Simulation summary

According to GFN1-xTB (tight binding), wurtzite InN (P63mc, hexagonal) (pressure: 1.5 GPa) has a mean atomic volume of 17.1 Å^3/atom. Experimentally, InN (P63mc) at ambient pressure has a volume of 15.39 Å³/atom (diffraction). According to r2SCAN meta-GGA, silver subfluoride (Ag2F) (P-3m1, trigonal) has an electrical resistivity at 300 K of 15.3 uOhm cm. As measured, Ag2F (P-3m1) has a resistivity of 90.9 μΩ cm (in the basal plane, 295 K, conductivity, along metallic layers). According to DFT (PBEsol), wurtzite AlP has a static k value of 10.6. Measurements on AlP (zincblende, F-43m) find a static permittivity of 9.8. According to PET-OMAD-S (machine-learned potential), monoclinic Ga2S3 has a Hill shear modulus of 25.32 GPa, a Young's modulus E in the Hill approximation of 60.30 GPa, a ν (Hill average) of 0.191, a longitudinal sound speed in the polycrystalline material of 4.250 km s⁻¹, a polycrystalline transverse sound velocity of 2.627 km s⁻¹ and a Debye temperature from elastic wave velocities of 311.0 K. At the DFT (PBEsol) level, GaBAs2 (P-4m2) (-3.6% uniaxial strain along [110], other dimensions held) shows an E_strain of 12.46 meV atom⁻¹ and a uniaxial stress σ (positive in tension) of -5.919 GPa. According to GFN1-xTB (tight binding), zinc-blende InP ([111] axis strained uniaxially by +2%) has a min. optical phonon freq. at Γ (imag. as negative) of 324.3 cm⁻¹. At the vdW-DF-cx level, CuIr (P-6m2, hexagonal) shows a min. optical phonon freq. at Γ (imag. as negative) of 99.18 cm⁻¹. At the RPBE level, SrSi2 (P6/mmm, hexagonal) shows a mean atomic volume of 23.8 Å^3/atom. In experiments on SrSi2 (P4132), the volume is 23.26 Å³/atom (diffraction). According to DFT (PBEsol), ordered Mg0.5Zn0.5O (R-3m, rhombohedral) has a mean atomic volume of 9.5 Å^3/atom. According to PW91, Ta2PtAl5 (P4/mmm, tetragonal) has a DOS near EF (about ±0.2 eV) of 0.807 states/eV per atom. At the DFT (PBEsol) level, GaYN2 (P-4m2, tetragonal) shows an orientationally averaged refractive index in the long-wavelength limit of 2.681. At the MACE-MPA-0 (machine-learned potential) level, B2 TiRu (Pm-3m, cubic) ((001)-plane biaxial strain: -0.5%) shows an E_strain of 1.061 meV atom⁻¹ and an average in-plane stress (σxx + σyy)/2 (tensile > 0) of -2.342 GPa. At the r2SCAN meta-GGA level, antifluorite Li2Te (Fm-3m, cubic) shows an orientationally averaged effective hole mass (harmonic average) of 0.499 m_0. According to DFT (PBEsol), WMoN (R3m, rhombohedral) (with the lattice vectors of TaMoN) has an electrical resistivity at 300 K of 41.5 uOhm cm. According to DFT-LDA, BaCdO2 (P4/mmm) (remark: doubtful) has a DOS near EF (about ±0.4 eV) of 0.121 states/eV per atom. At the r2SCAN meta-GGA level, L12 Ni3Sn (Pm-3m) (remark: doubtful: it includes the strain energy of another functional's geometry) shows a formation enthalpy of -0.13 eV/atom. When Ni3Sn (P63/mmc) is measured, the formation enthalpy is -93.8 kJ/mol. According to GLLB-SC, InGa2AlAs4 (P-4m2, tetragonal) (with the lattice vectors of InGa2AlP4) has an orientationally averaged effective hole mass (harmonic average) of 0.193 m_0. According to DFT (PBEsol), B3 AlAs ([001] axis strained uniaxially by +0.8%) has a min. optical phonon freq. at Γ (imag. as negative) of 351.9 cm⁻¹, a direction-averaged lattice contribution to the thermal conductivity at 300 K of 73.58 W m-1 K-1, a phonon thermal conductivity perpendicular to the c-axis at 300 K of 73.06 W m-1 K-1, a κL,c(300 K) of 74.62 W m-1 K-1 and an orientation-averaged phonon thermal conductivity at 300 K for isotopically pure material of 73.58 W m-1 K-1. When unstrained AlAs (F-43m) is measured, the thermal conductivity is 84 W/(m K) (bulk, approximate value). When unstrained AlAs (sphalerite, F-43m) is measured, the thermal conductivity is 84 W/(m K) (300 K). According to DFT-LDA, rock-salt MgSe (Fm-3m, cubic) has a Hill shear modulus of 47.34 GPa, a Young's modulus E in the Hill approximation of 115.7 GPa, a C11 of 136.4 GPa, a C12 of 35.96 GPa and a C44 of 45.52 GPa. At the DFT (PBEsol) level, beta-LiAl (Fd-3m) shows a lattice constant a of 6.320 Å, a theoretical density of 1.785 g/cm^3, an average distance from each atom to its closest neighbor of 2.737 Å, a shortest Al–neighbor distance in the first coordination shell of 2.737 Å and a longest Al bond length in the first coordination shell of 2.737 Å. In the lab, it shows a = 6.37 Å (NaTl type, 300 K) and a density of 1.725 g/cm³ (δ, cubic). At the DFT-LDA level, CV2 (P-3m1, trigonal) shows a mean atomic volume of 10.4 Å^3/atom. When CV2 (Pbcn) is measured, the volume is 10.99 Å³/atom (diffraction). According to PET-MAD-S 1.6 (machine-learned potential), Zr2VCN2 (P3m1) has a B0 of 231 GPa. At the HSE06+D3(BJ) level, InAl3As4 (R3m) shows a computed direct band gap of 1.819 eV. According to GLLB-SC, ordered Ga0.25Al0.75N (I-42m, tetragonal) ((100)-plane biaxial strain: -4.5%) has a computed band gap of 5.62 eV. When Ga0.25Al0.75N (alloy, wurtzite, P63mc) is measured, the band gap is 5.25 eV (film, 300 K, deep-UV photoluminescence).